First-principles data

At the PET-OMat-S (machine-learned potential) level, YNi₂Pb (P6₃/mmc) shows a polycrystalline shear modulus in the Voigt-Reuss-Hill approximation of 41.03 GPa, a Young's modulus (Voigt–Reuss–Hill average) of 108.2 GPa, a second-order elastic constant C11 of 163.5 GPa, a second-order elastic constant C12 of 84.80 GPa, a second-order elastic constant C13 of 68.93 GPa and a second-order elastic constant C33 of 130.5 GPa.

According to DFT-HSE06, InGa₃PNSb₂ (Pmm2) has a computed E_gap of 0.00 eV.

According to SevenNet-l3i5 (machine-learned potential), Ba₂IrAuCd₄ (Amm2) has an atomic volume of 28.3 Å³/atom.

At the MACE-MPA-0 (machine-learned potential) level, TaSiNi12Ga2 (I4/mmm) shows a polycrystalline shear modulus in the Voigt-Reuss-Hill approximation of 83.68 GPa, a Young's modulus (Voigt–Reuss–Hill average) of 219.1 GPa, a second-order elastic constant C11 of 330.9 GPa, a second-order elastic constant C12 of 91.34 GPa, a second-order elastic constant C13 of 157.4 GPa and a second-order elastic constant C33 of 249.3 GPa.

According to BLYP, LaOs₂Hg₂C (P4/mmm) (remark: doubtful: it includes the strain energy of another functional's geometry) has a formation energy of -0.06 eV/atom.

According to DFT-PBEsol, Co₃CuInSb (P3m1) has a formation energy of 0.09 eV/atom.

According to SevenNet-0 (machine-learned potential), Au₄ZrS₄ (I4̄2m) has a formation energy of -0.32 eV/atom.

At the mBEEF level, SrFeN₂ (Cmce) (+1.5% biaxial strain parallel to (100)) shows a DOS within ~0.4 eV of E_F of 0.594 states/eV per atom.

According to rVV10, germanium tetrafluoride (C2/c) (remark: doubtful: two programs disagree under rVV10) has an atomic volume of 14.3 Å³/atom. When GeF4 (I-43m) is measured, the volume is 16.50 Å³/atom (diffraction).

At the PET-MAD-S 1.6+D3(BJ) (machine-learned potential) level, X2-scandium oxyorthosilicate (C2/c) (-0.75% biaxial strain parallel to (001)) shows a strain energy of 1.009 meV atom⁻¹ and an avg. in-plane stress (+ = tension) of -1.903 GPa.

At the DFT-HSE06 level, Sc₂FeGaC (P4/mmm) shows an atomic volume of 14.7 Å³/atom.

According to r²SCAN-L, L21 TiCo₂Al (uniaxial strain ∥ [001]: +3%) has a computed E_gap of 0.00 eV.